| Crystal | Space group | System | Theory | Result | experimental value |
|---|---|---|---|---|---|
| Ni2N3O3F7 | P1 | - | r2SCAN+rVV10 | largest atomic magnetic moment 1.69 μ_B; spontaneous magnetization 0.00 T; energy gain of the FM state over the most stable alternative spin configuration -89 meV per magnetic atom | - |
| MnFe2IrB2 | I4_1md | - | r2SCAN | spin polarisation of the current along its most favourable direction 40 %; maximum altermagnetic spin splitting 0.67 eV; average altermagnetic spin splitting 0.127 eV; E(lowest non-altermagnetic order) − E(lowest altermagnetic order) 9.6 meV per magnetic atom | - |
| Na2AgO2 | Immm | - | r2SCAN | E_f -1.00 eV/atom | - |
| Mg5Be7As8 | P-42m | - | HSE06 | calculated minimum vertical gap between the valence and conduction bands 1.67 eV | - |
| CaCo2AlSi2 | Cmcm | - | r2SCAN | shear modulus μ 91 GPa; E-modulus 218 GPa | - |
| NiBe3 | Pm-3m | - | r2SCAN | bulk modulus 159 GPa | - |
| cation-ordered rocksalt Li3NbO4 | - | - | r2SCAN | V/N 9.2 Å^3/atom | volume = 9.30 Å³/atom (295 K, diffraction) |
| Li3Sb | Fm-3m | - | r2SCAN | bulk modulus 34 GPa | - |
| LiMgCo3Sn3 | C2/m | - | r2SCAN | largest atomic magnetic moment 1.62 μ_B; spontaneous magnetization 0.34 T; magnitude of the spin polarization at the Fermi level 17 %; energy gain of the FM state over the most stable alternative spin configuration 4.8 meV per magnetic atom | - |
| ZrMnNi2Ga2 | P-3m1 | - | r2SCAN | largest atomic magnetic moment 3.87 μ_B; spontaneous magnetization 0.00 T; magnitude of the spin polarization at the Fermi level 0.00 %; energy gain of the FM state over the most stable alternative spin configuration -80 meV per magnetic atom | - |
| Al3MoO6 | R-3 | - | r2SCAN | largest atomic magnetic moment 0.95 μ_B; spontaneous magnetization 0.00 T; energy gain of the FM state over the most stable alternative spin configuration -66.4 meV per magnetic atom | - |
| NbMoSn4 | P6_222 | treated as non-magnetic | r2SCAN | calculated density 8.49 g cm⁻³; cohesion energy 4.18 eV/atom; DOS at the Fermi level 0.674 per eV per atom | - |
| K5Ga2O5(NO3) | P-62c | - | r2SCAN | magnetic moment per atom 0.00 Bohr magnetons per atom | - |
| Y2MoO5(O2) | Cc | - | r2SCAN+rVV10 | magnetic moment per atom 0.00 Bohr magnetons per atom | - |
| Y2Si5 | P1 | - | r2SCAN | E_f -0.51 eV/atom | - |
| NiIrCu | P4/nmm | - | r2SCAN | V/N 12.2 Å^3/atom | - |